Sn2PbSi (space group P-6m2), -3% uniaxial strain along [0001], other dimensions held by mBEEF (remark: doubtful) -> density of states within about 0.2 eV of the Fermi level 0.144 states/eV per atom
Cu2 Sn2 Zr1 (space group I4/mmm) by r2SCAN+SOC -> density of states within about 0.2 eV of the Fermi level 0.377 states/eV per atom
As3 P1 Sc4 (space group Cmmm), ε_[010] = +1.5%, uniaxial by r2SCAN+SOC -> density of states within about 0.2 eV of the Fermi level 0.103 states/eV per atom, energy relative to the unstrained cell 2.581 meV/atom, uniaxial stress, positive in tension 2.716 GPa
C3 N1 V6 (space group R3) by optB88-vdW -> density of states within about 0.2 eV of the Fermi level 0.672 states/eV per atom
PtFe2 (space group Fm-3m) by SCAN -> density of states within about 0.2 eV of the Fermi level 0.985 states/eV per atom, mean Fermi velocity 3.038 10⁵ m/s, spin polarisation near the Fermi level -75.70 %, largest spin moment on one atom 3.279 μB
Mo1 Ni2 Zn1 (space group P4/mmm) by rMS-RPBEl -> density of states within about 0.2 eV of the Fermi level 0.729 states/eV per atom, mean Fermi velocity 3.557 10⁵ m/s
TaTi2Mo3Al2 (space group C2) by r2SCAN+D3(BJ)-ATM -> density of states within about 0.2 eV of the Fermi level 1.042 states/eV per atom
C1 Si3 (space group P3̄m1), ε_[112̄0] = +2%, uniaxial by GFN1-xTB (tight binding) -> density of states within about 0.2 eV of the Fermi level 0.134 states/eV per atom, energy relative to the unstrained cell 2.940 meV/atom, uniaxial stress, positive in tension 2.971 GPa
Ru2Al3 (space group I4/mmm), +3.38% shear strain between [100] and [001] by r2SCAN -> density of states within about 0.2 eV of the Fermi level 0.244 states/eV per atom, energy relative to the unstrained cell 6.103 meV/atom, shear stress 4.229 GPa
Au1 Cu1 In4 (space group I422) by PBEsol -> density of states within about 0.2 eV of the Fermi level 0.385 states/eV per atom
Ag3 Sn1 (space group I4/mmm) by HSE06 -> density of states within about 0.2 eV of the Fermi level 0.244 states/eV per atom, mean Fermi velocity 10.18 10⁵ m/s
Co2 S1 Te1 (space group P4̄m2) by r2SCAN-L -> density of states within about 0.2 eV of the Fermi level 0.803 states/eV per atom, mean Fermi velocity 3.000 10⁵ m/s
Ba3 C4 La1 (space group I4/mmm) by HSE06 (remark: doubtful: a missing or small moment may come from starting with too little spin, or none) -> density of states within about 0.2 eV of the Fermi level 0.762 states/eV per atom
Mo3Ru (space group P4/mmm) by LDA+SOC -> density of states within about 0.2 eV of the Fermi level 1.181 states/eV per atom, mean Fermi velocity 3.404 10⁵ m/s
Te2 Ti3 (space group I4/mmm) by HSE06+D3(BJ) -> density of states within about 0.2 eV of the Fermi level 0.469 states/eV per atom
Au1 Cu1 Pd2 Sc2 (space group Amm2) by WC -> density of states within about 0.2 eV of the Fermi level 0.601 states/eV per atom
YZrPSe (space group R3m) by r2SCAN -> density of states within about 0.2 eV of the Fermi level 0.287 states/eV per atom, mean Fermi velocity 3.249 10⁵ m/s, Drude plasma energy (mean over directions) 2.122 eV, Drude plasma energy (in the basal plane) 2.427 eV, Drude plasma energy (along c) 1.314 eV, resistivity times mean free path, ρλ (mean over directions) 44.39 10⁻¹⁶ Ω m²
C2 Mo3 Sn2 Ti1 (space group P3m1), lattice fixed to that of Nb₃TiC₂Sn₂ by r2SCAN -> density of states within about 0.2 eV of the Fermi level 0.561 states/eV per atom
Cu2 Ir1 (space group P3̄m1) by optB88-vdW -> density of states within about 0.2 eV of the Fermi level 0.737 states/eV per atom, mean Fermi velocity 4.088 10⁵ m/s, Drude plasma energy (mean over directions) 6.586 eV, Drude plasma energy (in the basal plane) 6.903 eV, Drude plasma energy (along c) 5.900 eV, resistivity times mean free path, ρλ (mean over directions) 7.903 10⁻¹⁶ Ω m²
TiCoPtAl (space group I-4m2) by SCAN (remark: doubtful: the average over energy may be far from the value at the Fermi level itself, and can even change the other way) -> density of states within about 0.2 eV of the Fermi level 0.310 states/eV per atom
Cu2Sb-type MnAlGe (space group P4/nmm), +2% biaxial strain in the (110) plane by PBEsol -> density of states within about 0.2 eV of the Fermi level 0.578 states/eV per atom, spin polarisation near the Fermi level -29.37 %, largest spin moment on one atom 1.940 μB, energy relative to the unstrained cell 10.19 meV/atom, mean in-plane stress, positive in tension 5.414 GPa; vs observed: unstrained MnAlGe (P4/nmm): ordered moment 1.4 μB (powder, for Mn, neutron diffraction)
Hf1 Nb1 Te6 Zr1 (space group P3m1) by r2SCAN -> density of states within about 0.2 eV of the Fermi level 0.423 states/eV per atom
Ag1 Mg1 Sr1 (space group P4/nmm) by PBEsol -> density of states within about 0.2 eV of the Fermi level 0.657 states/eV per atom, shear modulus (Hill average) 10.47 GPa, Young's modulus (Hill average) 28.44 GPa, elastic constant C11 41.47 GPa, elastic constant C12 28.69 GPa, elastic constant C13 29.20 GPa
ThCr2Si2-type SrCo₂Si₂ (space group I4/mmm) by HSE06 -> density of states within about 0.2 eV of the Fermi level 0.203 states/eV per atom